DFT results

In experiments on RbUO3 (Pm-3m), the formation enthalpy is -1521 kJ/mol (298.15 K, solution calorimetry). Within DFT-r2SCAN, perovskite RbUO₃ is found to have a formation energy of -3.26 eV per atom.
Within mBEEF, SrGaTaO₅ in C2/c, No. 15 is found to have a formation energy of -2.94 eV per atom.
Within DFT (LDA), Ba₂AgPd₃Al₄ in P4̄m2, No. 115 (remark: doubtful: it includes the strain energy of another functional's geometry) is found to have a formation energy of -0.55 eV per atom.
Within DFT-r2SCAN, Ca2LaBiO6 in C2/m is found to have a formation energy of -2.59 eV per atom.
Within MS0, AgPtAu₆ in I4/mmm, No. 139 is found to have a formation energy of 0.00 eV per atom.
Within MACE-MPA-0 (machine-learned potential), Ga4B3P7 in R3 is found to have a formation energy of -0.21 eV per atom.
NaSrTiNbO₆ in F4̄3m, No. 216 was studied in DFT-r2SCAN, where its formation energy equals -3.13 eV per atom.
Within DFT (LDA), Ba₂ScSe₄ in I4/mmm, No. 139 (remark: doubtful: it includes the strain energy of another functional's geometry) is found to have a formation energy of -1.72 eV per atom.
Cd₂SnGeP₄ in Aem2, No. 39 was studied in PET-OMat-S+D3(BJ) (machine-learned potential), where its formation energy equals -0.05 eV per atom.
Within MACE-MPA-0 (machine-learned potential), VPt in Pm-3m is found to have a formation energy of -0.21 eV per atom.
Sc₆S₂Se₂Te₅ in C2/m, No. 12 was studied in r2SCAN+D3(BJ), where its formation energy equals -1.67 eV per atom.
NbZnCd₂In₃ in C2/m, No. 12 was studied in MACE-MPA-0 (machine-learned potential), where its formation energy equals 0.04 eV per atom.